Simulation summary

When Al5InGa2Sb2As6 in Pm (+1% uniaxial strain along [010]) is calculated with PBEsol, the average electron effective mass is 0.07 m_0.
When ZnCaPI in R3m, no. 160 is calculated with r²SCAN+SOC (remark: doubtful: it includes the strain energy of another functional's geometry), the E_f is -1.12 eV/atom.
We ran rev-vdW-DF2 on dimolybdenum nitride (Mo2N) in I4_1/amd, no. 141 (uniaxially strained by +1.5% along [100], zero transverse strain) and found that its density of states within about 0.2 eV of the Fermi energy is 0.641 states/eV per atom.
Experimentally, V2O5 (Pmmn) has a volume of 12.80 Å³/atom (292 K, diffraction). We ran PET-OMat-S (machine-learned potential) on α-vanadia (remark: doubtful: it relaxed to a cell whose proportions differ from the given one's by over 8%) and found that its cell volume per atom is 14.1 Å3/atom.
In the lab, Mn3NiN (Pm-3m) shows a volume of 11.74 Å³/atom (diffraction). We ran SevenNet-l3i5 (machine-learned potential) on manganese nickel nitride (Mn3NiN) in Pm-3m, no. 221 and found that its cell volume per atom is 11.3 Å3/atom.
We ran revPBE on AgCu3Pd2Sn2 in R3m (remark: doubtful: it includes the strain energy of another functional's geometry) and found that its E_f is -0.09 eV/atom.
When ZrHf3O8 in I-42m, no. 121 is calculated with revPBE, the E_f is -3.43 eV/atom.
When ZrHf2S6 in R-3, no. 148 (biaxially strained by +2% in the (0001) plane) is calculated with PBE+D3(BJ), the cell volume per atom is 22.3 Å3/atom.